Relaxed structures from a DFT study of Cr on Zr's site in PbZrO3 (Pbam)

They can include metastable forms and reference structures, such as a clean host or a free molecule. Learned potentials proposed many of the starting structures, and made any amorphous part.

A periodic cell (1 Cr, 48 O, 16 Pb and 15 Zr atoms, net moment 2 μB), relaxed in DD-RSH-CAM with forces of up to 0.13 eV/Å left:
80
Lattice="-5.9157 0 8.2202 5.9157 0 8.2202 0 11.8259 0" pbc="T T T"
O -0.169 8.937 1.921
O 0.372 3.033 2.043
O 0.092 0.102 2.127
Cr 1.29 4.631 2.052
O 0.037 5.822 2.064
Zr -1.478 7.375 2.088
Pb 1.154 1.859 3.942
Pb -1.868 4.25 3.934
O 1.567 4.343 4.029
O -1.243 1.726 4.07
O -1.685 7.537 4.122
O 1.298 10.087 4.117
Pb 1.793 7.671 4.164
Pb -1.111 10.23 4.409
Zr 1.427 4.507 6.12
O -3.002 5.911 6.059
O -0.049 11.699 6.053
O -2.857 11.779 6.093
O 3.061 11.824 6.105
Zr -1.51 1.52 6.165
Zr 4.41 1.534 6.168
O 0.225 2.796 6.21
O 3.115 3.067 6.174
O 0.018 5.923 6.196
O 2.898 5.943 6.245
Zr -1.44 7.257 6.201
O -3.195 8.717 6.182
O 2.702 8.73 6.174
O -0.267 8.982 6.221
Zr -4.334 10.468 6.188
Zr 1.619 10.501 6.159
O -2.823 3.026 6.26
Pb 1.854 7.591 8.08
Pb -1.043 10.281 8.089
O -1.174 1.39 8.215
O 4.708 1.648 8.245
Pb 1.17 1.832 8.194
O 1.654 4.256 8.228
O -1.792 7.364 8.238
O 4.233 7.527 8.193
Pb 4.797 9.971 8.22
O -4.613 10.222 8.216
O 1.285 10.276 8.198
Pb -4.727 1.917 8.343
Pb 4.041 4.267 8.318
O -4.365 4.366 8.291
Pb -4.147 7.645 8.292
Pb -1.995 4.383 8.475
O 0.249 2.789 10.207
O -2.706 2.979 10.232
O 3.231 3.074 10.238
O -3.217 8.652 10.247
O 2.808 8.697 10.191
O -0.146 8.903 10.172
Zr -1.467 1.33 10.267
Zr 4.34 1.317 10.263
Zr 1.349 4.528 10.278
O -3.085 5.635 10.25
O -0.166 5.808 10.281
O 3.016 5.803 10.254
Zr -1.415 7.444 10.274
Zr 1.549 10.33 10.29
Zr -4.393 10.438 10.291
O -2.91 11.759 10.328
O 2.967 11.771 10.285
O 0.019 11.714 10.484
Pb -1.973 4.293 12.052
O -1.247 1.673 12.321
O 1.661 4.215 12.308
O -1.771 7.436 12.309
O 1.351 10.047 12.346
Pb 1.119 1.711 12.372
Pb 1.812 7.622 12.542
Pb -1.038 10.388 12.492
O 0.013 11.78 14.132
O 0.015 5.913 14.308
Zr -1.412 7.273 14.341
O 0.241 2.794 14.406
Zr 1.431 4.496 14.395
O -0.225 8.975 14.41

A periodic cell (1 Cr, 48 O, 16 Pb and 15 Zr atoms, charge -1, net moment 3 μB), relaxed in DD-RSH-CAM:
80
Lattice="-5.9157 0 8.2202 5.9157 0 8.2202 0 11.8259 0" pbc="T T T"
O -0.154 8.929 1.849
O 0.264 2.853 1.974
Cr 1.486 4.458 2.065
Zr -1.326 7.245 2.063
O 0.068 5.861 2.157
O -0.033 11.798 2.298
Pb 1.121 1.763 3.906
Pb -1.854 4.345 4.021
Pb 1.835 7.252 3.95
O -1.298 1.768 4.097
O 1.614 4.196 4.062
O -1.634 7.618 4.105
O 1.293 10.07 4.113
Pb -1.041 10.323 4.195
O -2.982 5.915 5.938
O 2.908 5.942 5.877
O -2.97 0.015 6.03
O -0.076 11.735 5.953
O 2.981 0.001 6.093
Zr -1.531 1.448 6.148
Zr 1.415 4.476 6.143
O -0.017 5.882 6.071
Zr 4.366 1.462 6.176
Zr -1.402 7.318 6.168
Zr -4.354 10.398 6.179
Zr 1.58 10.397 6.152
O 0.208 2.814 6.316
O -2.764 3.08 6.342
O 3.157 3.098 6.286
O -3.164 8.734 6.25
O -0.195 8.966 6.345
O 2.798 8.787 6.426
O -1.223 1.367 8.231
O 4.7 1.449 8.229
Pb 1.111 1.697 8.204
O 1.746 4.51 8.217
O -1.77 7.239 8.219
O 4.196 7.209 8.22
Pb 1.877 7.592 8.244
Pb 4.801 10.094 8.249
Pb -1.091 10.195 8.166
O -4.689 10.454 8.21
O 1.199 10.516 8.223
Pb -4.753 1.839 8.297
Pb -1.925 4.289 8.262
Pb 4.086 4.272 8.266
O -4.239 4.483 8.267
Pb -4.09 7.496 8.299
O 0.186 2.836 10.121
O -3.167 8.72 10.112
O 2.772 8.763 10.093
O -0.183 8.969 10.065
O -2.809 3.106 10.182
O 3.186 3.096 10.16
Zr -1.54 1.41 10.288
Zr 4.353 1.402 10.271
Zr 1.394 4.489 10.284
Zr -1.391 7.365 10.275
Zr -4.372 10.386 10.287
Zr 1.538 10.386 10.28
O -2.992 0.025 10.37
O 2.929 0.017 10.368
O -0.025 5.893 10.355
O -3.026 5.906 10.504
O 2.991 5.868 10.503
O -0.041 11.811 10.583
Pb -1.925 4.318 12.215
O -1.318 1.793 12.331
O 1.653 4.159 12.332
O -1.677 7.639 12.307
O 1.293 10.029 12.324
Pb 1.081 1.586 12.396
Pb 1.922 7.537 12.396
Pb -1.072 10.309 12.417
O -0.02 11.807 14.034
O -0.011 5.915 14.297
Zr 1.406 4.501 14.388
Zr -1.439 7.332 14.353
O 0.22 2.812 14.494
O -0.22 8.998 14.517

A periodic cell (1 Cr, 48 O, 16 Pb and 15 Zr atoms, charge -2, net moment 4 μB), relaxed in DD-RSH-CAM with forces of up to 0.12 eV/Å left:
80
Lattice="-5.9157 0 8.2202 5.9157 0 8.2202 0 11.8259 0" pbc="T T T"
O 0.228 2.726 1.956
O -0.291 9.137 1.952
Cr 1.389 4.422 2.059
O 0.229 6.379 2.131
Zr -1.488 7.386 2.084
O 0.023 0.006 2.4
Pb 1.689 7.301 3.774
Pb 1.084 1.684 3.895
Pb -1.089 10.355 4.007
O -1.312 1.739 4.115
O 1.652 4.196 4.119
O -1.644 7.636 4.134
O 1.268 10.047 4.119
Pb -1.889 4.438 4.194
O -2.936 5.867 5.871
O -0.052 11.749 5.962
O -2.975 0.016 6.08
Zr 1.404 4.476 6.131
O -0.034 5.87 6.079
Zr 1.55 10.397 6.124
O 2.993 11.792 6.07
Zr -1.517 1.42 6.156
Zr 4.368 1.431 6.164
O 2.969 5.892 6.21
Zr -1.416 7.345 6.213
O -3.143 8.735 6.168
Zr -4.338 10.386 6.21
O 0.191 2.819 6.342
O -2.748 3.073 6.346
O 3.127 3.018 6.407
O 2.822 8.803 6.399
O -0.134 8.918 6.426
Pb 1.867 7.555 8.076
Pb -1.071 10.169 8.148
O -1.182 1.304 8.232
O 4.755 1.266 8.219
Pb 1.17 1.708 8.183
Pb 4.011 4.33 8.157
O 1.696 4.479 8.236
O -4.202 4.57 8.222
O -1.75 7.257 8.236
O 4.262 7.381 8.223
Pb 4.73 10.097 8.189
O -4.719 10.501 8.224
O 1.206 10.52 8.225
Pb -4.79 1.696 8.28
Pb -1.892 4.235 8.272
Pb -4.229 7.141 8.529
O 3.133 3.017 10.059
O 2.741 8.744 10.095
O -0.217 9.001 10.074
O 0.255 2.789 10.162
O -2.59 3.036 10.173
O -3.287 8.63 10.233
Zr -1.494 1.328 10.273
Zr 4.352 1.448 10.261
Zr 1.433 4.455 10.291
Zr -1.357 7.336 10.278
Zr -4.392 10.373 10.275
Zr 1.544 10.366 10.275
O -2.974 5.928 10.448
O -0.018 5.852 10.359
O -2.968 11.798 10.364
O 3 11.768 10.398
O 3.087 5.792 10.46
O 0.053 11.824 10.621
Pb -1.94 4.264 12.016
Pb 1.092 1.504 12.339
O -1.299 1.762 12.343
O 1.702 4.13 12.341
O -1.57 7.592 12.323
O 1.306 10.015 12.336
Pb -1.06 10.224 12.486
Pb 1.853 7.576 12.564
O 0.01 11.797 14.04
O 0.051 5.937 14.33
Zr -1.434 7.302 14.335
Zr 1.395 4.451 14.401
O -0.211 9.017 14.461
O 0.197 2.807 14.559

A periodic cell (1 Cr, 48 O, 16 Pb and 15 Zr atoms, charge -3, net moment 5 μB), relaxed in DD-RSH-CAM:
80
Lattice="-5.9157 0 8.2202 5.9157 0 8.2202 0 11.8259 0" pbc="T T T"
O 0.255 2.573 1.88
Cr 0.63 4.509 1.869
O 0.283 6.446 1.978
O -0.296 9.131 2.034
O -0.025 11.796 2.359
Pb 1.696 7.237 3.621
Pb 1.164 1.706 3.753
Pb -1.656 4.319 3.78
Pb -1.125 10.342 3.88
O -1.225 1.724 4.143
O -1.604 7.469 4.123
O 1.235 10.161 4.118
O 1.61 4.23 4.171
Zr 4.372 1.396 6.114
Zr 1.359 4.429 6.147
O -3.074 8.806 6.102
Zr 1.555 10.406 6.084
O 2.961 11.81 6.07
O -2.935 0.003 6.161
Zr -1.529 1.467 6.156
O 0.051 5.947 6.223
O -3.058 5.983 6.193
Zr -1.433 7.319 6.163
Zr -4.341 10.415 6.179
O -0.096 11.699 6.193
O 0.143 2.82 6.347
O 3.127 3.052 6.29
O 2.963 5.902 6.344
O 2.813 8.775 6.279
O -0.099 8.884 6.398
O -2.94 2.967 6.494
Pb 4.196 4.381 7.776
Pb 1.75 7.487 7.809
Pb -1.08 10.273 7.919
Pb -4.797 1.616 8.073
Pb 4.782 10.141 8.073
O 4.57 1.334 8.222
O -1.207 1.388 8.248
Pb 1.163 1.791 8.186
O 1.682 4.258 8.249
Pb -4.199 7.107 8.159
O -1.731 7.395 8.23
O 4.217 7.537 8.226
O -4.684 10.41 8.239
O 1.303 10.358 8.227
O -4.268 4.667 8.269
Pb -2.056 4.244 8.386
Zr 4.359 1.409 10.22
O 0.272 2.764 10.21
O -2.657 2.979 10.221
O 0.072 5.955 10.229
Zr -1.338 7.374 10.218
Zr 4.418 7.413 10.23
O -0.217 9.09 10.249
Zr 1.539 10.37 10.23
Zr -1.511 1.318 10.26
Zr 1.456 4.525 10.264
O -3.201 8.701 10.345
Zr -4.379 10.337 10.26
O 3.115 3 10.431
O 3.068 5.811 10.435
O 2.766 8.756 10.415
O -2.968 11.783 10.377
O 0.084 0.011 10.541
O -2.816 5.982 10.526
O 2.996 11.756 10.453
Pb -2.067 4.314 11.959
Pb 1.145 1.669 12.076
Pb -1.096 10.128 12.203
O -1.239 1.663 12.33
O 1.417 4.214 12.341
O -1.438 7.637 12.338
Pb 1.891 7.683 12.389
O 1.24 10.079 12.369
Zr 1.445 4.452 14.333
Zr -1.407 7.375 14.32
O 0.022 0.026 14.366
O -0.056 5.883 14.534
O -0.159 8.983 14.534
O 0.071 2.928 14.7

A periodic cell (1 Cr, 48 O, 16 Pb and 15 Zr atoms, charge -4, net moment 4 μB), relaxed in DD-RSH-CAM with forces of up to 0.11 eV/Å left:
80
Lattice="-5.9157 0 8.2202 5.9157 0 8.2202 0 11.8259 0" pbc="T T T"
O 0.227 2.663 1.884
Cr 0.634 4.641 1.911
O 0.458 6.593 1.947
O -0.309 9.126 1.917
Zr -1.445 7.375 2.041
O -0.011 11.785 2.32
Pb -1.65 4.445 3.705
Pb 1.752 7.296 3.718
Pb 1.191 1.845 3.815
Pb -1.056 10.386 3.988
O -1.23 1.686 4.112
O 1.525 4.165 4.141
O -1.59 7.53 4.093
O 1.284 10.087 4.099
O -3.074 5.988 5.945
O 2.929 5.898 5.984
O 3.05 11.732 6.048
O -2.942 0.02 6.072
Zr -1.522 1.512 6.145
O -0.027 5.874 6.134
O -3.05 8.796 6.125
Zr 1.58 10.388 6.11
O -0.077 11.681 6.053
Zr 4.33 1.494 6.162
O 2.97 2.905 6.242
Zr 1.418 4.478 6.178
Zr -1.395 7.319 6.187
Zr -4.289 10.379 6.166
O 0.132 2.823 6.417
O -0.1 8.89 6.39
O -2.914 2.957 6.549
O 2.847 8.787 6.458
Pb -1.049 10.32 7.982
Pb 1.812 7.573 8.132
Pb 4.782 10.245 8.146
O -1.174 1.188 8.219
O 4.668 1.219 8.214
Pb -4.734 1.685 8.182
Pb 1.15 1.704 8.169
O -4.271 4.721 8.222
O 4.157 7.071 8.234
O -1.771 7.245 8.218
O -4.676 10.487 8.203
O 1.254 10.513 8.208
O 1.761 4.523 8.264
Pb -4.212 7.24 8.271
Pb -2.052 4.312 8.418
Pb 4.136 4.439 8.371
O 0.204 2.782 10.045
O 2.807 8.741 10.04
O -0.139 9.016 10.057
Zr 4.364 1.391 10.249
O -2.665 2.957 10.172
O 3.165 3.075 10.22
Zr -1.365 7.421 10.249
O -3.221 8.679 10.223
Zr -4.365 10.368 10.248
Zr -1.475 1.323 10.258
Zr 1.334 4.48 10.321
O -0.048 5.902 10.282
Zr 1.534 10.343 10.269
O -2.951 11.781 10.346
O 3.007 11.754 10.414
O 0.096 0.004 10.582
O 2.839 5.931 10.61
O -2.84 5.963 10.573
Pb -2.098 4.354 11.989
O -1.247 1.676 12.33
O 1.296 4.123 12.34
O -1.498 7.672 12.331
O 1.312 10.04 12.329
Pb 1.068 1.542 12.37
Pb 1.886 7.423 12.49
Pb -1.038 10.256 12.519
O 0.035 11.787 14.078
Zr 1.414 4.463 14.338
Zr -1.464 7.29 14.317
O 0.016 5.939 14.374
O -0.211 9.006 14.521
O 0.154 2.793 14.627

A periodic cell (48 O, 16 Pb and 16 Zr atoms), relaxed in HSE06 with forces of up to 0.10 eV/Å left:
80
Lattice="-5.9157 0 8.2202 5.9157 0 8.2202 0 11.8259 0" pbc="T T T"
O -0.168 8.969 1.811
O 0.21 2.807 1.856
Zr 1.412 4.46 2.055
Zr -1.419 7.367 2.061
O -0.025 5.889 2.195
O -0.011 11.813 2.386
Pb -1.847 4.403 4.042
Pb 1.116 1.514 4.092
O -1.316 1.809 4.11
O 1.641 4.091 4.11
Pb 1.851 7.416 4.099
O -1.644 7.72 4.108
O 1.319 10.014 4.114
Pb -1.109 10.314 4.197
O 0.005 -0.001 5.816
O -2.95 5.906 5.827
O 2.962 5.907 5.809
O 2.971 0.001 6.023
O 0.013 5.921 6.042
O -2.931 11.808 6.031
Zr -1.538 1.463 6.163
Zr 4.379 1.464 6.167
Zr 1.419 4.463 6.158
Zr -1.403 7.35 6.165
Zr -4.371 10.389 6.164
Zr 1.561 10.384 6.164
O -3.181 8.709 6.337
O -0.215 9.022 6.348
O 0.197 2.823 6.374
O -2.773 3.076 6.394
O 3.15 3.084 6.374
O 2.767 8.74 6.397
O -1.176 1.203 8.222
O 4.733 1.223 8.221
Pb -4.745 1.584 8.232
Pb 1.178 1.595 8.221
Pb -1.794 4.342 8.212
Pb 4.116 4.335 8.235
O -4.15 4.7 8.22
O 1.768 4.678 8.221
O -1.773 7.129 8.214
O 4.147 7.098 8.217
Pb -4.132 7.508 8.229
Pb 1.805 7.511 8.234
Pb 4.758 10.22 8.232
Pb -1.156 10.261 8.231
O -4.709 10.622 8.216
O 1.182 10.623 8.214
O 2.793 8.761 10.024
O -0.171 8.975 10.037
O 0.222 2.799 10.081
O -2.741 3.103 10.066
O 3.183 3.105 10.093
O -3.141 8.742 10.069
Zr 4.373 1.435 10.281
Zr -1.544 1.45 10.277
Zr 1.41 4.481 10.278
Zr -1.416 7.377 10.277
Zr -4.379 10.373 10.285
Zr 1.547 10.37 10.284
O -2.972 0.013 10.407
O 2.928 0.028 10.394
O -0.039 5.883 10.396
O -2.978 5.922 10.63
O 2.951 5.915 10.602
O -0.023 11.797 10.623
Pb 1.115 1.54 12.312
O -1.311 1.809 12.33
O 1.641 4.091 12.329
Pb -1.84 4.419 12.308
O -1.639 7.721 12.328
O 1.322 9.998 12.328
Pb -1.118 10.364 12.342
Pb 1.845 7.439 12.418
O -0.004 11.809 14.03
O 0.016 5.921 14.247
Zr 1.421 4.461 14.38
Zr -1.41 7.358 14.38
O 0.207 2.814 14.58
O -0.187 8.99 14.613

A periodic cell (48 O, 16 Pb and 16 Zr atoms), relaxed in DD-RSH-CAM:
80
Lattice="-5.9157 0 8.2202 5.9157 0 8.2202 0 11.8259 0" pbc="T T T"
Zr 1.397 4.518 2.041
Zr -1.442 7.335 2.048
O 0.183 2.838 2.147
O -0.213 9.009 2.116
O -0.012 5.925 2.155
O -0.015 11.809 2.293
Pb 1.098 1.661 3.914
Pb -1.857 4.293 3.861
Pb 1.826 7.573 3.877
Pb -1.109 10.255 3.869
O 1.689 4.261 4.135
O -1.694 7.518 4.149
O 1.278 10.168 4.135
O -1.268 1.626 4.152
Zr 4.375 1.417 6.144
Zr 1.404 4.471 6.139
Zr -1.404 7.327 6.149
Zr 1.559 10.424 6.14
O 2.96 0.01 6.166
Zr -1.539 1.439 6.15
O 0.025 5.925 6.234
Zr -4.382 10.444 6.171
O 0.197 2.816 6.262
O -2.809 3.052 6.309
O 3.155 3.093 6.272
O -2.986 5.935 6.345
O 2.758 8.742 6.26
O -3.14 8.771 6.274
O -0.152 8.936 6.324
O -2.933 11.816 6.268
O -0.054 11.751 6.3
O 2.953 5.911 6.423
Pb 4.154 4.344 7.893
Pb 1.78 7.541 7.933
Pb -1.121 10.256 7.915
Pb -4.807 1.684 8.003
Pb -4.052 7.549 8.012
Pb 1.152 1.771 8.112
Pb -1.876 4.246 8.078
Pb 4.788 10.063 8.131
O 1.636 4.236 8.249
O 4.635 1.545 8.254
O -1.241 1.606 8.263
O -4.237 4.33 8.265
O -1.702 7.49 8.256
O 4.234 7.593 8.26
O -4.665 10.249 8.259
O 1.293 10.254 8.251
Zr 4.365 1.429 10.247
Zr 1.414 4.517 10.25
Zr 1.541 10.392 10.241
Zr -1.545 1.43 10.264
O 0.225 2.813 10.335
O -2.735 3.111 10.325
O -0.037 5.883 10.336
Zr -1.405 7.346 10.253
Zr -4.355 10.419 10.259
O -2.959 0.019 10.362
O 3.116 3.035 10.419
O 2.979 5.872 10.43
O -3.158 8.756 10.362
O 2.779 8.771 10.412
O -0.176 8.983 10.399
O 2.949 11.825 10.396
O 0.002 0.006 10.544
O -2.981 5.935 10.466
Pb 1.149 1.619 12.08
Pb -1.824 4.25 12.111
Pb -1.097 10.195 12.126
Pb 1.842 7.674 12.225
O -1.286 1.717 12.355
O 1.662 4.306 12.36
O -1.698 7.533 12.367
O 1.291 10.161 12.38
Zr 1.413 4.509 14.356
Zr -1.414 7.368 14.36
O 0.053 0.079 14.46
O -0.052 5.892 14.495
O -0.185 8.99 14.504
O 0.128 2.917 14.573
